ScYAl2N4 (space group P2/m) was studied in GGA-PBEsol, where its mean atomic volume equals 10.5 Å³/atom.

Mo4S5Se3 (space group Pm) (-2.4% biaxial (001) strain at constant perpendicular cell length) was studied in PBE+D3(BJ), where its E(ε) − E(0) equals 18.63 meV/atom and its avg. in-plane stress (+ = tension) equals -6.904 GPa.

PbSn4Se5 (space group I4/mmm) ((001) in-plane biaxial strain of +1.6%) was studied in PET-MAD-S 1.6 (machine-learned potential), where its mean atomic volume equals 28.6 Å³/atom.

As measured, unstrained SiC (P3m1) has a volume of 10.35 Å³/atom (diffraction). 14H-SiC (space group P3m1) (-3.6% biaxial strain in the (0001) plane) was studied in GFN1-xTB (tight binding), where its mean atomic volume equals 10.6 Å³/atom.

CoNi4Si10 (space group R-3m) (uniaxial strain ∥ [0001]: -1.5%) was studied in GGA-PBE, where its mean atomic volume equals 13.2 Å³/atom.

Within PET-MAD-S 1.6 (machine-learned potential), PbSi4CGe4 (space group Cm) (remark: without LO-TO splitting) is found to have a maximum zone-center phonon frequency (no LO-TO splitting) of 710 1/cm.

Within SevenNet-l3i5 (machine-learned potential), CoWP (space group Pnma) (+1% biaxial strain in the (001) plane) is found to have an E(ε) − E(0) of 2.211 meV/atom and an avg. in-plane stress (+ = tension) of 2.867 GPa.

WMoO6 (space group P4mm) was studied in r²SCAN (remark: doubtful), where its directionally averaged hole effective mass (harmonic mean) equals 1.639 m0.